According to HSE06 hybrid DFT, NbYS₄ (P2/c) has a calculated band gap of 1.46 eV. According to PET-MAD-S 1.6 (machine-learned potential), PtCaH₂ (R3̄m) has a shear modulus (Hill average) of 20.62 GPa, a Young's modulus (Hill average) of 55.10 GPa, an elastic constant C11 of 84.74 GPa, an elastic constant C12 of 33.85 GPa, an elastic constant C13 of 44.50 GPa and an elastic constant C33 of 91.78 GPa. According to HSE06 hybrid DFT, SnIn₂MgAs₄ (I4̄2m) (+1% isotropic strain within the (001) plane) has a volume of 28.3 Å³/atom. At the DFT (PBEsol) level, RhB2 (Pmmn) shows an elastic Debye temperature of 514.0 K. Experiment gives Co3Mo (P63/mmc) a volume of 11.69 Å³/atom (diffraction). At the EAM (force field) level, D019 Co₃Mo shows a volume of 12.2 Å³/atom. Measurements on unstrained GaCo4Y (alloy, P6/mmm) find an ordered moment of 0.7 μB (for Co, 2 K, powder neutron diffraction). At the LDA+SOC level, GaCo₄Y (F4̄3m) ([001] axis strained uniaxially by -3%) shows a density of states within about 0.2 eV of the Fermi level of 1.521 states/eV per atom, a largest spin moment on one atom of 1.050 μB and a largest orbital moment on one atom, in size of 0.088 μB. At the HSE06 hybrid DFT level, VLi₃Se₂Te₂ (Cmm2) (remark: doubtful: two programs disagree under PBEsol) shows a lattice constant b of 9.420 Å. At the HSE06 hybrid DFT level, TiNiGa (I4mm) shows a density of states within about 0.2 eV of the Fermi level of 0.482 states/eV per atom, a mean Fermi velocity of 4.229 10⁵ m/s, a shear modulus (Hill average) of 65.50 GPa, a Young's modulus (Hill average) of 172.3 GPa, an elastic constant C11 of 210.8 GPa and an elastic constant C12 of 121.6 GPa. According to HSE06 hybrid DFT, AuKF₆ (R3̄) has a calculated smallest direct gap of 4.462 eV. At the PET-OMat-S (machine-learned potential) level, NbPd (Pmma) (remark: without LO-TO splitting) shows a top optical phonon of 200 cm-1. At the OFR2 level, Ni3Si (Pm-3m) shows a volume of 10.4 Å³/atom. At the SCAN+rVV10 level, Cu4SSeTe2 (P3m1) shows a calculated band gap of 0.00 eV. According to r2SCAN meta-GGA, V2WMo (Fm-3m) (at 6 GPa) has a volume of 14.0 Å³/atom. At the PET-OMat-S (machine-learned potential) level, K2Ca2I5Br (P1) shows a volume of 45.2 Å³/atom. At the HISS level, Mo₃S₄Se₂ (P3m1) (constrained to the Zr₃S₄Se₂ lattice) shows a largest spin moment on one atom of 2.009 μB. According to HSE06 hybrid DFT, PbZn₂SeS₃ (Cm) has an energy of formation of -0.53 eV/atom.